Computed values

## MnNiZn6 (I4/mmm), at 12 GPa
DFT (LDA) results
mean density of states in a window of roughly ±0.4 eV centred on EF: 0.392 states/eV per atom
maximum local spin moment: 1.965 Bohr magnetons

## S (C2/c), (100)-plane biaxial strain: -0.75%
HSE06+D3 results
electron effective mass: 0.97 mₑ

## Ag2Sn2Sr (Pmmn)
DFT (LDA) results
V/N: 24 Å^3/atom
measured: Ag2Sn2Sr (I4/mmm): volume = 25.58 Å³/atom (diffraction)

## Ag8Li (P-3m1), uniaxial strain ∥ [0001]: -2.25%
DFT-PBEsol results
remark: doubtful
total energy per atom referenced to zero strain: 3.555 meV per atom

## Ta5VCo10 (Immm)
DFT (r2SCAN) results
remark: doubtful: it relaxed to a cell whose proportions differ from the given one's by over 8%
mean density of states in a window of roughly ±0.4 eV centred on EF: 0.562 states/eV per atom
spin polarization around the Fermi energy: 38.28 %
maximum local spin moment: 1.628 Bohr magnetons

## hexagonal close-packed Nb
AM05 results
V/N: 18 Å^3/atom
measured: Nb (Im-3m): volume = 18.56 Å³/atom (diffraction)

## ClFNa (I4/mmm)
r²SCAN-L results
V/N: 17 Å^3/atom

## BaBr4H2Sr (P1), 67% unlike-species pairs, P1 ordering
PET-OMat-S (machine-learned potential) results
transverse sound velocity vt of the polycrystalline aggregate: 1.389 km/s
Debye temperature ΘD from the average sound velocity: 149.6 K

## Hg2SeTe2Zn (P3m1)
MACE-MPA-0 (machine-learned potential) results
lowest zone-center optical phonon frequency (negative if imaginary): 23.22 cm-1

## Ga7InSe5Te3 (P3m1), (0001)-plane biaxial strain: -3%
r²SCAN+D3(BJ) results
V/N: 26 Å^3/atom

## Sr2GeO2Te2 (C2/m)
hybrid DFT (HSE06) results
calculated Eg (direct): 1.391 eV

## FeGeIrMo (R3m)
DFT (r2SCAN) results
mean density of states in a window of roughly ±0.4 eV centred on EF: 0.554 states/eV per atom
maximum local spin moment: 2.924 Bohr magnetons

## Au2MnSn (Fm-3m), uniaxial strain ∥ [111]: +1.5%
DFT-PBEsol results
V/N: 18 Å^3/atom

## LiNbSe3 (R-3)
MACE-MPA-0 (machine-learned potential) results
single-crystal elastic constant C11: 16.16 GPa
single-crystal elastic constant C12: 4.73 GPa
single-crystal elastic constant C13: 9.85 GPa
single-crystal elastic constant C33: 40.03 GPa
single-crystal elastic constant C44: 0.06 GPa

## LaNi (Cmcm), (001)-plane biaxial strain: -1%
DFT (r2SCAN) results
V/N: 23 Å^3/atom

## Ti5Ir6Al (Immm)
DFT-PBEsol results
ΔEf: -0.9 eV/atom

## Al3HfPd4 (R-3m)
WC results
mean density of states in a window of roughly ±0.2 eV centred on EF: 0.486 states/eV per atom

## As2BGa3N2 (Pm)
hybrid DFT (HSE06) results
calculated electronic band gap: 0.0 eV

## Cs2HgRb2Sb2 (R-3m)
DFT (r2SCAN) results
remark: without LO-TO splitting
top zone-centre optical mode: 187 cm-1

## C7H7BrN2O (P-1)
vdW-DF3-opt2 results
V/N: 10 Å^3/atom
measured: volume = 10.96 Å³/atom (295 K, diffraction)

## Au4Ba2CuGe3 (P-4m2)
WC results
remark: doubtful: it includes the strain energy of another functional's geometry
ΔEf: -0.5 eV/atom

## FePtTi2 (P4/mmm)
rSCAN results
calculated electronic band gap: 0.0 eV

## Al4Mo2Pt2Ti (C222), under 4 GPa
hybrid DFT (HSE06) results
mean density of states in a window of roughly ±0.2 eV centred on EF: 0.600 states/eV per atom

## Co3Cu6Ni2Rh (I4/mmm)
MACE-MPA-0 (machine-learned potential) results
G_VRH: 65.61 GPa
Hill-averaged Young's modulus: 173.3 GPa
single-crystal elastic constant C11: 215.2 GPa
single-crystal elastic constant C12: 155.1 GPa
single-crystal elastic constant C13: 131.1 GPa
single-crystal elastic constant C33: 191.6 GPa

## Ta4NbV3Fe4 (P2/m)
DFT-PBEsol results
ΔEf: -0.2 eV/atom

## Sn3O4 (P21/c), +1.5% uniaxial strain along [001], other dimensions held
LAK results
harmonic mean of the directional hole effective masses: 2.261 mₑ

## Li3PrBi2 (P-3m1)
DFT (LDA) results
calculated electronic band gap: 0.0 eV

## Br8C6O4 (P-1), under 3 GPa
HSE06+D3 results
calculated electronic band gap: 3.0 eV

## NSnY2 (P63/mmc)
SG4 results
ΔEf: -1.3 eV/atom

## CdO3Zr (Pnma)
hybrid DFT (HSE06) results
V/N: 13 Å^3/atom

## Ba2CoOsO6 (P4/mmm), P4/mmm order with 33% unlike pairs
WC results
total magnetic moment per atom: 0.3 μ_B/atom

## BaBiO6Rh (P-31m)
BEEF-vdW results
remark: doubtful: it includes the strain energy of another functional's geometry
energy relative to the P312 ordering: 3.972 meV per atom